First-principles data

## MgZr4N5 in I4/m, neutral Zr vacancy, 30-atom cell
r2SCAN results
mean outward relaxation of the nearest neighbours around the defect: 0.125 Å
largest displacement of a host atom: 0.163 Å

## KAuSeS in I4/m
HSE06 results
formation enthalpy: -0.62 eV per atom

## Co3NiSi2 in Pmn21, Fe_Co center (site 2 of 3), 1 in 12
HSE06 results
remark: doubtful: it includes the strain energy of another functional's geometry
substitution energy E_sub: 0.22 eV

## NaBaIrH6 in F-43m, Mn_Ir center, 1 in 4
HSE06 results
remark: doubtful: the run may have ended in a false, metastable or unconverged electronic or spin state
calculated widest band gap in the vicinity of the Fermi level: 2.741 eV
calculated highest occupied to lowest unoccupied eigenvalue gap: 2.741 eV

## Cd2HgS2Te(010) in Imm2, 12.9 Å film
HISS results
VBM depth below vacuum: 5.73 eV

## In2AlN2P in Imm2
mBEEF results
density of states within about 0.2 eV of the Fermi energy: 0.128 states/eV per atom

## ordered InTe0.5Se0.5, Te_Se^{×} center in a sheet, 36-atom cell
PBEsol results
calculated widest band gap in the vicinity of the Fermi level: 1.194 eV
calculated highest occupied to lowest unoccupied eigenvalue gap: 1.194 eV

## Ti3Ta2Ru4Co in P4mm
PBEsol results
stiffness matrix element C33: 320.3 GPa
stiffness matrix element C44: 77.63 GPa
isotropic Poisson ratio (VRH): 0.348
v_L (polycrystal): 5.571 km s⁻¹
aggregate shear-wave velocity V_S: 2.687 km s⁻¹
Θ_D (elastic): 369.9 K

## FeSb2O6(100) in P42/mnm, 9.4 Å film
PET-OMat-S (machine-learned potential) results
surface energy per unit area: 1.09 J/m²

## corundum-type V2O3(10-11), 4.0 Å film
r2SCAN results
average nearest-neighbor distance ⟨d_NN⟩: 1.828 Å
separation of the film's two opposite outermost atomic planes: 3.945 Å
separation of the closest pair of atoms: 1.791 Å

## WCoGe2Si2 in P4/mmm
PBEsol results
stiffness matrix element C33: 349.3 GPa
stiffness matrix element C44: 82.01 GPa
isotropic Poisson ratio (VRH): 0.266

## TiGeN2O in Cc
PBEsol results
volume: 15.4 Å3/atom

## Ni3Sn(001) in Pmmn, 13.5 Å film
PBEsol results
surface energy per unit area: 1.55 J/m²

## Chevrel-phase SrMo6Se8, Cr_Mo center, 1 in 12
r2SCAN results
cell length a: 9.605 Å
cell parameter along the c axis: 12.10 Å
mean distance between the dopant and its 9 nearest neighbours: 2.576 Å
lattice volume change on a per-atom basis: -0.764 %

## Hf2Pt8AlNi5 in P1, far pair
PBEsol results
remark: doubtful
total spin moment per cell: 1.381 μB

## MnP-type PtGe(110) in Pnma, 4.7 Å film
PBEsol results
work function: 4.84 eV

## Ba2LaRuO6 in P-1, Br_O center (site 3 of 3), 1 in 18
EV93 results
remark: not the ground state
calculated widest band gap in the vicinity of the Fermi level: 0.903 eV
calculated highest occupied to lowest unoccupied eigenvalue gap: 0.049 eV

## Pd12AgSn3 in P4/mmm, Cd_Sn center (site 1 of 2), 1 in 6
r²SCAN+SOC results
density of states within about 0.4 eV of the Fermi energy: 0.697 states/eV per atom

## ZrRh in Cmcm
HSE06 results
volume: 17.9 Å3/atom
experiment: ZrRh (Pm-3m): volume 17.89 Å³/atom (diffraction)

## ordered AlAs0.5Sb0.5 in Amm2
HSE06 results
calculated VBM–CBM gap: 0.00 eV

## ordered MoS0.5Se0.5Te, isolated sheet
HSE06 results
remark: doubtful
electron affinity: 3.74 eV

## Sn3Ge2Se10 in P-3m1, Ga substituting for Sn (site 2 of 2), 1 in 9
r²SCAN+rVV10 results
remark: doubtful: it includes the strain energy of another functional's geometry
substitution energy E_sub: 0.67 eV

## Fe13Ge3 in Pm-3m, Be_Fe center (site 1 of 4), 1 in 26
PBEsol results
remark: doubtful: two programs disagree under PBEsol
total spin moment per cell: 47.52 μB

## Fe2Ga2S5, In_Fe center in a sheet, 1 in 8
PBEsol results
remark: not the ground state; doubtful: the cells may be in different spin or electronic states, so their differences needn't come from the stated change
density of states within about 0.4 eV of the Fermi energy: 0.356 states/eV per atom

## Rh2Pt in Pnma, Vac_Pt^{×} center, 24-atom cell
r²SCAN+SOC results
density of states within about 0.4 eV of the Fermi energy: 1.459 states/eV per atom

## wurtzite MgTe in P63mc, Y_Mg center, 1 in 24
LDA results
remark: doubtful: it includes the strain energy of another functional's geometry
substitution energy E_sub: 0.80 eV

## V2TaNb2C5 in C2/m, neutral V vacancy, 30-atom cell, from the pure elements
r2SCAN results
defect formation energy: 4.28 eV

## YHf2N3 in Immm, Vac_N^{×} center (site 1 of 2), 30-atom cell, from the pure elements
HSE06 results
remark: doubtful: it includes the strain energy of another functional's geometry
defect formation energy: 3.56 eV

## TiCr2 in Fd-3m, Sb substituting for Cr, 1 in 16
LDA results
remark: doubtful: it includes the strain energy of another functional's geometry
substitution energy E_sub: 0.42 eV

## ScAl2CNO in R-3m, Lu substituting for Sc (next to 6 C), 1 in 6
r2SCAN results
cell length a: 3.237 Å
cell parameter along the c axis: 44.53 Å
mean distance between the dopant and its 6 nearest neighbours: 2.405 Å
lattice volume change on a per-atom basis: 0.935 %

## Mg3Y3Pt2Al in P31m, neutral Mg-on-Al antisite, 54-atom cell
HSE06 results
density of states within about 0.4 eV of the Fermi energy: 0.589 states/eV per atom

## Mo5B2P in Fmmm, S_P center, 1 in 4
r²SCAN+SOC results
density of states within about 0.4 eV of the Fermi energy: 0.611 states/eV per atom